Experimentally, ThOSe (P4/nmm) has a volume of 19.10 Å³/atom (diffraction). PBE predicts that ThOSe (P4/nmm) has a volume of 19.3 Å^3/atom. Measurements on Be (P63/mmc) find a shear modulus of 140 GPa (polycrystal, extruded structural-grade beryllium), a Young's modulus of 300 GPa (hcp, 293 K), a Poisson's ratio of 0.032 (polycrystal, 295 K), a C11 of 292.3 GPa (hcp, single crystal), a C12 of 26.7 GPa (hcp, single crystal, 298 K) and a C13 of 14 GPa (hcp, single crystal). r2SCAN+D3 gives Be (P63/mmc) a polycrystalline shear modulus G of 176 GPa, an orientation-averaged Young's modulus of 364 GPa, a ν (polycrystalline) of 0.0329, an elastic constant C11 of 346 GPa, an elastic constant C12 of 28.2 GPa and an elastic constant C13 of -0.2 GPa.